DFT results

When orthorhombic zinc germanium dinitride (Ima2) is calculated with PET-OMat-S (machine-learned potential), the volume is 13.8 Å3/atom. Experimentally, ZnGeN2 (Pna21) has a volume of 11.40 Å³/atom (diffraction).
When HfZrO4 (I-4m2) is calculated with PET-OMat-S (machine-learned potential), the volume is 14.4 Å3/atom.
When monoclinic hafnium(IV) oxide ((001) biaxial strain, ε = -0.75%) is calculated with SevenNet-0 (machine-learned potential), the volume is 11.5 Å3/atom. Experimentally, unstrained HfO2 (P21/c) has a volume of 11.53 Å³/atom (diffraction).
We ran MACE-MPA-0 (machine-learned potential) on MoSiC2 (P3m1) and found that its volume is 11.5 Å3/atom.
We ran PBE+D3(BJ) on monoclinic HfSSe (P2/m) (ε_[001] = +1%, uniaxial) and found that its volume is 23.1 Å3/atom.
When romarchite (tin(II) oxide) is calculated with rVV10, the volume is 18.7 Å3/atom. Experiment gives SnO (P4/nmm) a volume of 18.13 Å³/atom (296 K, diffraction).
We ran PBE on rock-salt TiN (Fm-3m) (-0.75% biaxial strain in the (110) plane) and found that its volume is 9.5 Å3/atom. Measurements on unstrained TiN (Fm-3m) find a volume of 9.49 Å³/atom (diffraction).
We ran MACE-MPA-0+D3(BJ) (machine-learned potential) on rhombohedral CaGa2O6Pb (R-3) (P = 3 GPa) and found that its volume is 13.3 Å3/atom.
When monoclinic CaCdO4Sn2 (Pm) (P = 3 GPa) is calculated with PBE, the volume is 18.2 Å3/atom.
When hcp elemental tantalum (P6_3/mmc) is calculated with SevenNet-0 (machine-learned potential), the volume is 18.8 Å3/atom. As measured, Ta (P-421m) has a volume of 18.44 Å³/atom (295 K, diffraction).
When hexagonal GaInO6Y2 (P-6m2) is calculated with MACE-MPA-0+D3(BJ) (machine-learned potential), the volume is 13.5 Å3/atom.
We ran PBEsol on monoclinic C2Se2Zn (Pc) ((010) biaxial strain, ε = +1.2%) and found that its volume is 15.3 Å3/atom.